Q: What does optB88-vdW give for a freestanding sheet of GeSb₂Se₄ (space group R3m, rhombohedral) (1L) (remark: doubtful)?
A: The electron affinity (EA) is 5.10 eV.

Q: What does GGA-PBE give for Ga₄AlAsP₂Sb₂ (space group Cm, monoclinic)?
A: The m_h* (harmonic average over directions) is 0.085 m0 and the alloy formation enthalpy from the Cm parent compounds Ga₄AlAs₃Sb₂ and Ga₄AlP₃Sb₂ is 3.923 meV/atom.

Task: estimate the rev-vdW-DF2 result for the (100) facet of platinum nickel germanide (PtNiGe₂) (space group Pmn2₁, orthorhombic) (3.6 Å thin film).
Answer: computed bandgap energy 0.00 eV

Task: estimate the r2SCAN+SOC result for the (11-20) facet of InBP₂ (space group R3m, rhombohedral) (5.4 Å thin film).
Answer: ionisation energy 4.30 eV

Task: estimate the GGA-PBEsol result for WSiC₂ (space group P3m1, trigonal).
Answer: density of states within about 0.4 eV of the Fermi energy 0.295 states/eV per atom

Task: estimate the GGA-PBE result for the (110) facet of hafnium zirconium nitride (HfZrN₂) (space group P4/mmm, tetragonal) (4.6 Å thin film).
Answer: surface formation energy 1.46 J/m^2

Q: What does GGA-PBEsol give for the (10-10) facet of hafnium nitride (HfN) (space group P6₃/mmc, hexagonal) (5.4 Å thin film) (remark: doubtful)?
A: The work function φ is 3.86 eV.
Experiment gives HfN (Fm-3m) a work function of 3.7 eV.

Task: estimate the optB88-vdW result for the (100) facet of MnP-type PtSi (11.3 Å thin film).
Answer: density of states within about 0.2 eV of the Fermi energy 0.293 states/eV per atom

Task: estimate the SevenNet-l3i5 (machine-learned potential) result for the (110) facet of zinc-blende InSb (11.4 Å thin film).
Answer: surface formation energy 0.30 J/m^2

Task: estimate the GGA-PBEsol result for the (100) facet of platinum nickel silicide (PtNiSi₂) (space group Pmn2₁, orthorhombic) (7.0 Å thin film).
Answer: work function φ 4.92 eV

Q: What does PET-MAD-S 1.6 (machine-learned potential) give for Ga₂NP (space group P3m1, trigonal)?
A: The volume is 15.6 A^3/atom.

Q: What does TPSS give for vanadium aluminum antimonide (VAlSb) (space group P3₁12, trigonal)?
A: The density of states within about 0.4 eV of the Fermi energy is 0.547 states/eV per atom, the electron spin polarization in an energy window around E_F is 11.48 % and the highest spin moment of any atom is 0.585 Bohr magnetons.

Task: estimate the r²SCAN result for the (110) facet of niobium nitride (NbN) (space group I4₁md, tetragonal) (9.3 Å thin film).
Answer: ionisation energy 2.96 eV

Task: estimate the HSE06@PBE result for a freestanding sheet of Sn₂SSe (space group Pmc2₁, orthorhombic) (3-layer-thick film).
Answer: computed bandgap energy 1.06 eV

Task: estimate the GGA-PBEsol result for the (11-20) facet of Si₃C (space group R3m, rhombohedral) (6.6 Å thin film).
Answer: mean nearest-neighbor separation 1.983 Å, separation of the film's two opposite outermost atomic planes 6.451 Å and minimum distance between any two atoms 1.828 Å

Q: What does GGA-PBEsol give for a freestanding sheet of Ti₂STe₃?
A: The work function φ is 4.85 eV.

Q: What does GGA-PBE give for the point defect Zn_Bi in a sheet of BiSbSeTe₂ (substituted fraction x = 1/4) (remark: doubtful)?
A: The work function φ is 5.18 eV.

Q: What does r²SCAN give for the neutral point defect Va_La in lanthanum platinum silicide (LaPt₃Si) (space group Pm, monoclinic) (30-site supercell)?
A: The density of states within about 0.4 eV of the Fermi energy is 0.380 states/eV per atom.

Task: estimate the GGA-PBE result for the point defect Ta_Sc in B2 ScAl (space group Pm-3m, cubic) (substituted fraction x = 1/16).
Answer: density of states within about 0.4 eV of the Fermi energy 0.553 states/eV per atom

Q: What does PET-OMat-S (machine-learned potential) give for Al substituting for Si (site 2 of 2) in alpha-Si3N4 (space group P31c) (1 in 12)?
A: The substitution energy E_sub is 0.78 eV.

Task: estimate the WC result for the (100) facet of tantalum tungsten germanide (TaWGe₄) (space group Cmmm, orthorhombic) (9.4 Å thin film) (remark: doubtful: it includes the strain energy of another functional's geometry).
Answer: surface formation energy 2.00 J/m^2

Task: estimate the GGA-PBEsol result for a neutral S vacancy in a sheet of VS2 (36-atom cell) (remark: doubtful).
Answer: work function φ 5.23 eV

Q: What does PET-MAD-S 1.6 (machine-learned potential) give for the Hf-Zr-Au-In compound Hf₃ZrAu₆In₆ (space group I-42m, tetragonal)?
A: The volume is 19.7 A^3/atom.

Task: estimate the HSE06@PBE result for orthorhombic ZnSb.
Answer: computed bandgap energy 0.50 eV
As measured, it has a band gap of 0.5 eV.

Q: What does r2SCAN+rVV10 give for a neutral W-on-Mo antisite (site 2 of 3) in WMo3Se2Te6 (space group Pm) (24-atom cell)?
A: The computed maximum bandgap in the neighbourhood of the Fermi energy is 0.868 eV and the computed HOMO-LUMO energy gap ΔE_HL is 0.868 eV.

Task: estimate the HSE06@PBE result for a neutral O vacancy (next to 1 Hf and 1 Zr) in HfZr3O8 (space group I-42m) (24-atom cell).
Answer: computed maximum bandgap in the neighbourhood of the Fermi energy 3.380 eV and computed HOMO-LUMO energy gap ΔE_HL 1.800 eV

Task: estimate the rev-vdW-DF2 result for hexagonal graphite (C).
Answer: lowest ω_opt(Γ) (< 0 if imaginary) 48.16 1/cm

Q: What does rev-vdW-DF2 give for Al substituting for Sn (next to 6 S) in SnSSe (space group P3m1) (1 in 8)?
A: The computed maximum bandgap in the neighbourhood of the Fermi energy is 0.231 eV and the computed HOMO-LUMO energy gap ΔE_HL is 0.000 eV.
As measured, SnSSe (alloy, P-3m1) has a band gap of 1.59 eV (nanostructure, diffuse reflectance).

Task: estimate the HSE06@PBE result for a freestanding sheet of Ge₂SSe (space group Pmc2₁, orthorhombic) (4-layer-thick film).
Answer: computed min. direct gap 1.356 eV
Measurements on bulk Ge2SSe (alloy, Pnma) find a smallest direct gap of 1.38 eV (polarised absorption and photoreflectance).

Q: What does PBE+D3(BJ) give for the neutral point defect Va_Na in potassium sodium chloride (K₂NaCl₃) (space group P-3m1, trigonal) (-1.2% equibiaxial strain in (0001) ∥ cubic {111}, supercell size: 24 atoms)?
A: The computed maximum bandgap in the neighbourhood of the Fermi energy is 5.104 eV and the computed HOMO-LUMO energy gap ΔE_HL is 0.000 eV.

Task: estimate the GGA-PBE result for the Ni-Cu-In compound NiCuIn₂ (space group P4/mmm, tetragonal).
Answer: volume 16.5 A^3/atom

Q: What does GGA-PBEsol give for the Os-Ru-Al compound OsRuAl₄ (space group C2/m, monoclinic)?
A: The G_Hill is 140.9 GPa, the VRH Young's modulus is 339.2 GPa, the Poisson's ratio (Hill) is 0.204, the polycrystalline longitudinal sound velocity is 6.859 km s⁻¹, the transverse sound velocity v_t of the polycrystalline aggregate is 4.184 km s⁻¹ and the Debye temperature from elastic wave velocities is 574.6 K.